Simulation summary

| crystal | space group | system | method | remark | result | expt. |
|---|---|---|---|---|---|---|
| SnNb3C2Ge2 | P3m1, trigonal | - | PET-OMAD-S (machine-learned potential) | - | lowest optical-branch frequency at the BZ center (negative for an imaginary mode) -69.60 1/cm | - |
| CuAl5 | Pmmn, orthorhombic | external pressure of 1.5 GPa | GGA-PBEsol | - | DOS near EF (about ±0.4 eV) 0.390 states/eV per atom | - |
| NaBiTi2O6 | P4mm | +1.5% biaxial strain in the (001) plane | GGA-PBE | - | computed Eg (direct) 2.375 eV | unstrained NaBiTi2O6 (alloy, R3c): band gap = 3.26 eV (diffuse reflectance) |
| NaCl-type indium monotelluride | - | external pressure of 4 GPa | PBE+D3(BJ) | without LO-TO splitting | top zone-centre optical mode 112 1/cm | - |
| TaCoCuAl | Pmm2, orthorhombic | - | LDA | - | E_f -0.08 eV atom⁻¹ | - |
| rock-salt LaSb | Fm-3m | - | r²SCAN | without LO-TO splitting | top zone-centre optical mode 117 1/cm | - |
| Ru4CSi3 | R3, rhombohedral | - | MACE-MPA-0 (machine-learned potential) | - | c44 53.56 GPa; VRH Poisson's ratio 0.297; speed of sound (longitudinal, polycrystalline) 5.607 km s⁻¹; polycrystalline transverse sound velocity 3.013 km s⁻¹; θD from the mean sound velocity 429.3 K | - |
| SrCaRh3O8 | R3m, rhombohedral | - | r²SCAN | doubtful: it includes the strain energy of another functional's geometry | E_f -1.63 eV atom⁻¹ | - |